DFT results

KNa3I4 (Pm-3m) was studied in PET-OMAD-S (machine-learned potential), where its cell volume per atom equals 35.9 Å^3/atom.
Within PBEsol, rock-salt NaBr (Fm-3m) is found to have a cell volume per atom of 26.0 Å^3/atom. Experiment gives NaBr (Fm-3m) a volume of 26.64 Å³/atom (diffraction).